DFT results

crystal	space group	case	expt.	functional	remark	result
B6P3AsSb2	P3m1	-	-	DFT (PBEsol)	-	volume 14.0 Å³ per atom
CoCu3Al	I4mm	-	-	EAM (force field)	doubtful: the cell is unstable against strain in DFT	shear modulus (Hill average) 24.92 GPa; Young's modulus (Hill average) 69.51 GPa; elastic constant C11 113.8 GPa; elastic constant C12 111.9 GPa; elastic constant C13 105.0 GPa; elastic constant C33 117.5 GPa
Al2PtCo	P2_1	-	-	HISS	-	net moment 0.29 μB per atom
In3ScO6	R-3	-	-	vdW-DF2	doubtful: it includes the strain energy of another functional's geometry	energy of formation -2.12 eV per atom
carbon dioxide	P4_2/mnm	under 2 GPa pressure	-	mBEEF	-	calculated smallest direct gap 7.975 eV
RuPu	Pm-3m	+2.4% strain applied along the [110] axis	-	DFT (r2SCAN)	doubtful	density of states within about 0.2 eV of the Fermi level 1.581 states/eV per atom; mean Fermi velocity 2.204 10⁵ m/s; spin polarisation near the Fermi level 67.89 %; largest spin moment on one atom 4.637 μB; energy relative to the unstrained cell 2.152 meV/atom; uniaxial stress, positive in tension 1.621 GPa
PtCoSi4	P4/mmm	-	-	PET-OMat-S (machine-learned potential)	-	energy of formation -0.46 eV per atom
Al2Ru	I4/mmm	biaxially strained by -1.5% in the (100) plane	unstrained Al2Ru (Fddd): band gap 0.3 eV (polycrystal, 95% dense, Arrhenius fit of resistivity above 500 K)	SG4	-	calculated band gap 0.00 eV
TiWSi2C4	P3m1	ordered P3m1 structure with 40% unlike-atom pairs	-	DFT (r2SCAN)	doubtful: the average over energy may be far from the value at the Fermi level itself, and can even change the other way	density of states within about 0.4 eV of the Fermi level 0.251 states/eV per atom
Sc5PSe4	I4/m	under 2 GPa pressure	-	DFT (PBEsol)	-	volume 19.0 Å³ per atom
MgW5Se8	F-43m	-	-	DFT (r2SCAN)	-	calculated smallest direct gap 0.259 eV
V2Ta	Cmmm	+1.6% strain applied along the [100] axis	unstrained V2Ta (C-15, Fd-3m): band gap 0 eV (a metal, no gap)	SOGGA	-	calculated band gap 0.00 eV
zircon-type ZrSiO4	-	-	volume 10.95 Å³/atom (diffraction)	hybrid DFT (HSE06)	-	volume 10.9 Å³ per atom
ordered Ta0.75Nb0.25Al3	Im-3m	-	-	SevenNet-0 (machine-learned potential)	-	energy of formation -0.38 eV per atom
alpha-strontium metasilicate	-	-	a = 12.305, b = 7.129, c = 10.861 Å (single crystal, single-crystal diffraction, on the paper's own axes), density 3.65 g/cm³ (monoclinic)	DFT (r2SCAN)	-	lattice constant a 12.36 Å; lattice constant b 7.158 Å; lattice constant c 10.91 Å; density 3.635 g/cm³; mean distance to the nearest neighbour 1.784 Å; β of the conventional cell 111.6 °
MnSrSeO6	P312	-	-	DFT (r2SCAN)	-	lowest optical phonon at the zone centre (negative if imaginary) 128.9 cm⁻¹
Bi2MgTe4	R-3m	-	-	optB88-vdW	-	volume 33.2 Å³ per atom
AlAg2O4	I4_1/a	-	-	MACE-MPA-0 (machine-learned potential)	-	volume 11.4 Å³ per atom
Bi2Te3	C2	-	Bi2Te3 (R-3m): smallest direct gap 0.18 eV, hole mass 0.21 m_e (300 K)	HSE06+D3	-	calculated smallest direct gap 0.819 eV; hole mass (harmonic mean over directions) 0.381 m_e
InCoHf2	P4/mmm	↑↓↑↓ spin stacking of (110) planes	-	DFT (PBEsol)	-	calculated band gap 0.00 eV
ZnPbSrSb2	Cmc2_1	same cell size and shape as SrSnZnSb2	-	DFT (PBEsol)	-	density of states within about 0.2 eV of the Fermi level 0.114 states/eV per atom
BaTiO3	Amm2	-	volume 12.87 Å³/atom (diffraction)	DFT (PBEsol)	-	volume 12.7 Å³ per atom
Al4Co5Fe	P4/mmm	-	-	PET-OMat-S (machine-learned potential)	-	energy of formation -0.49 eV per atom
MnPdSrGe2	I-4m2	-	-	MN15-L	-	net moment 0.77 μB per atom
Al8Cu3NiRu4	Amm2	biaxially strained by -1% in the (010) plane	-	BEEF-vdW	-	density of states within about 0.4 eV of the Fermi level 0.350 states/eV per atom
GaInZn2Rh8Sc4	I4/mmm	-	-	PET-OMat-S (machine-learned potential)	-	elastic constant C44 72.31 GPa; Poisson's ratio (Hill average) 0.304; longitudinal speed of sound in a polycrystal 5.195 km/s; transverse speed of sound in a polycrystal 2.756 km/s; elastic Debye temperature 366.9 K
HfTi2SrO6	P4/mmm	under 2 GPa pressure	-	DFT-LDA	-	density of states within about 0.2 eV of the Fermi level 0.433 states/eV per atom
MgZr2Pt9	P4/mmm	-1% biaxial strain in the (110) plane	-	DFT (r2SCAN)	-	strain normal to the (110) plane 0.914 %
Ca2SrCuO4	Cmmm	-	-	DFT (r2SCAN)	-	volume 14.4 Å³ per atom
Ga2CaPo4	I422	-	-	DFT (PBEsol)	-	volume 32.1 Å³ per atom
VCoPb2O6	Fm-3m	same cell size and shape as Pb2CoNbO6	-	PBEsol+SOC	-	density of states within about 0.2 eV of the Fermi level 0.529 states/eV per atom; largest spin moment on one atom 2.592 μB; largest orbital moment on one atom, in size 0.118 μB
Cd3PbS4	Pm	biaxially strained by +2.25% in the (001) plane	-	DFT (r2SCAN)	-	volume 27.5 Å³ per atom